First-principles data

When cubic ordered Mg₀.₂₅Cd₀.₇₅Se (P4̄3m) is calculated with PBEsol, with HSE06's band energies, the percentage of hole resistivity due to acoustic phonon scattering (rounded to the nearest 5%) is 10 %, the τ_m (holes) is 19 fs, the mobility of holes along the most favourable axis, computed using full matrix elements is 37 cm²/(V s), the absolute value of the Seebeck coefficient S at p = 10¹⁸ cm⁻³ (p-type, same model) is 500 uV/K, the hole density-of-states effective mass (HSE06 bands) is 1.34 mₑ and the hole weighted mobility μ_w (mobility × DOS mass^(3/2)) is 58 cm²/(V s).
When stannite CuZn2InS4 (I-42m) is calculated with r2SCAN+rVV10, the r2SCAN-BTE phonon thermal conductivity at 300 K, maximised over all directions is 14.56 W/m·K.
When orthorhombic Ca₅Ga₂Sb₆ (Pbam) is calculated with r2SCAN+rVV10, the lattice thermal conductivity along the a axis at 300 K from the Boltzmann transport equation with r2SCAN is 1.30 W/m·K, the lattice contribution to the thermal conductivity along b at 300 K (Boltzmann transport, r2SCAN meta-GGA) is 1.26 W/m·K, the lattice thermal conductivity κ_L in the c direction at 300 K from the phonon BTE with the r2SCAN functional is 2.52 W/m·K, the phonon mean free path at 50% cumulative lattice thermal conductivity at 300 K (BTE, r2SCAN) is 19.2 nm, the isotopically pure average lattice thermal conductivity at 300 K (r2SCAN, BTE) is 1.70 W/m·K and the relative weight of four-phonon processes in the scattering of heat-conducting phonons at 300 K (r2SCAN Boltzmann transport) is 7.3 %.
When rhombohedral Y₂AsTe (R3̄m) is calculated with r²SCAN, the E_form is -1.8 eV per atom.
We ran r2SCAN+rVV10, from the Fermi surface on tetragonal Pd₅InSe (P4/mmm) and found that its ⟨ħω_p⟩ is 3.42 eV.
When tetragonal Tc₂Al (I4/mmm) (wavelength: 350, thickness: 10) is calculated with PBEsol, the b* is -8, the CIELAB chroma C*_ab is 8, the integrated solar absorptance A_sol of an optically flat surface is 44 %, the T_vis (daylight, 10 nm thick film) is 12 %, the energy width of the hyperbolic regime is 0.00 eV and the reflectance contrast between polarisations at 350 nm is 10 points.
When hexagonal ScZrSn (P6₃/mmc) is calculated with r²SCAN, the E_form is -0.6 eV per atom.
We ran r²SCAN on KY(SeO3)2 (Pnma) and found that its shear elastic modulus is 19 GPa and its modulus of elasticity is 48 GPa.
When rhombohedral Y₈TiN₆(21̄1̄6) (R3̄) is calculated with PBEsol, the specific surface energy is 1.1 J m-2.
We ran r2SCAN+rVV10 on Sr2BiScO6 (P21/c) and found that its lattice thermal conductivity along the a axis at 300 K from the Boltzmann transport equation with r2SCAN is 3.77 W/m·K, its lattice contribution to the thermal conductivity along b at 300 K (Boltzmann transport, r2SCAN meta-GGA) is 3.66 W/m·K, its lattice thermal conductivity κ_L in the c direction at 300 K from the phonon BTE with the r2SCAN functional is 3.92 W/m·K, its phonon mean free path at 50% cumulative lattice thermal conductivity at 300 K (BTE, r2SCAN) is 49.5 nm, its isotopically pure average lattice thermal conductivity at 300 K (r2SCAN, BTE) is 3.83 W/m·K and its relative weight of four-phonon processes in the scattering of heat-conducting phonons at 300 K (r2SCAN Boltzmann transport) is 8.4 %.
We ran r2SCAN+rVV10 on orthorhombic SrZnO₂ (Pnma) and found that its maximum acousto-optic figure of merit M_2 for longitudinal waves is 0.96 10⁻¹⁵ s³/kg, its maximum n⁷p²/(ρv) for Brillouin scattering is 31.4 10⁻⁹ m² s/kg, its pressure derivative of the average refractive index (dn/dP) is 0.92 10⁻³ per GPa and its largest stress-optical coefficient is 4.60 per TPa.
We ran r2SCAN+rVV10 on CsHg3Bi (I4mm) and found that its bulk elastic modulus is 28 GPa.
We ran r²SCAN on Ba5Mg4Ag4 (I4/m) and found that its calculated density is 4.75 g/cm³, its energy relative to competing phases is 34 meV per atom, its cohesive energy is 2.36 eV per atom and its DOS at E_F is 0.78 per eV per atom.
When LaCuSbO (P4/nmm) is calculated with isotropic Eliashberg theory in r2SCAN, the r2SCAN-based critical temperature within the isotropic Migdal–Eliashberg formalism is 0.7 K.
When orthorhombic MgRu₂P (Cmcm) is calculated with r²SCAN, the atomic volume is 14 Å³ per atom.
When rhombohedral TmTaC₂ (R3̄m) is calculated with r2SCAN, for the best-conducting or the mean polarisation (remark: above a zero of ε1 at 0.63 eV that is too damped to count), the lowest plasmon energy for the most conductive or the average polarisation is 20.87 eV.
When Ti5BSb3 (P63/mcm) is calculated with G0W0@r2SCAN, the hot-electron lifetime at 2 eV (G0W0) is 4.6 fs, the electron inelastic mean free path λ at 2 eV in the G0W0 approximation is 0.7 nm, the electron inelastic mean free path λ at 5 eV in the G0W0 approximation is 0.3 nm, the inelastic lifetime τ of 2 eV holes in the G0W0 approximation is 6.6 fs and the hole λ_inel (2 eV, G₀W₀) is 1.8 nm.
When chalcopyrite CdSnAs₂ (temperature: 300) is calculated with HSE06, the proportion of heat-carrying phonon scattering due to 4-phonon interactions at 300 K (Peierls-Boltzmann equation, HSE06 hybrid functional) is 17.6 % and the phonon MFP at 50% of cumulative κ_L at 300 K from the HSE06 Boltzmann transport equation is 268.7 nm.
When triclinic Mg₂B₂O₅ (P1̄) is calculated with HSE06, the E_form is -2.7 eV per atom.
We ran HSE06 on tetragonal CuBe₂GaS₄ (I4̄2m) and found that its E_form is -0.9 eV per atom.
When monoclinic Sr₄Ga₂O₇ (P2₁/c) is calculated with r2SCAN with the gap of HSE06, with independent particles, the highest principal refractive index n_max (λ → ∞) is 1.80 and the effective single-oscillator energy is 10.3 eV.
When hexagonal Ca₃(BO₃)P (P6₃/mmc) is calculated with r2SCAN+rVV10, the E_form is -2.6 eV per atom.
When rhombohedral Nb₃O (R3̄c) is calculated with r2SCAN, with independent particles, the 193 nm k value of the film is 2.56, the refractive index n of the film at 193 nm is 1.07 and the thickness for OD 3 at 193 nm is 43 nm.
When orthorhombic BaAl₄O₇ (Pnma) (temperature: 300) is calculated with HSE06, the proportion of heat-carrying phonon scattering due to 4-phonon interactions at 300 K (Peierls-Boltzmann equation, HSE06 hybrid functional) is 10.4 % and the phonon MFP at 50% of cumulative κ_L at 300 K from the HSE06 Boltzmann transport equation is 2.5 nm.
When Y2Ni2In (P4/mbm) is calculated with r²SCAN, the shear elastic modulus is 39 GPa and the modulus of elasticity is 101 GPa.
In experiments on MgMoO4 (C2/m), the formation enthalpy is -341.2 kcal/mol, or -2.466 eV/atom (298 K, EMF). When beta-MgMoO₄ is calculated with r2SCAN0, the E_form is -2.4 eV per atom.
We ran r²SCAN on orthorhombic NaCu₂O₂ (Pnma) and found that its E_form is -1.0 eV per atom.
When ScMgSn (I4/mmm) is calculated with r²SCAN, the shear elastic modulus is 40 GPa and the modulus of elasticity is 100 GPa.
In experiments on BaSn5 (P6/mmm), the superconducting temperature is 4.4 K (roughly, by magnetisation and heat capacity, on a single crystal). We ran isotropic Eliashberg theory in PBEsol on BaSn5 (P6/mmm) and found that its superconducting transition temperature from isotropic Eliashberg theory is 3.1 K.
As measured, CaMg(CO3)2 (R-3) has a bulk modulus of 94.9 GPa (dolomite, single crystal, 298 K, adiabatic). When dolomite CaMg(CO3)2 (R-3) is calculated with r2SCAN+rVV10, the bulk elastic modulus is 103 GPa.
When monoclinic Y₅BS₄(101) (C2/m) is calculated with r²SCAN, the specific surface energy is 0.8 J m-2.
We ran r²SCAN on triclinic Ni₉O₁₀ (P1̄) and found that its total magnetic moment per atom is 0.0 μ_B/atom.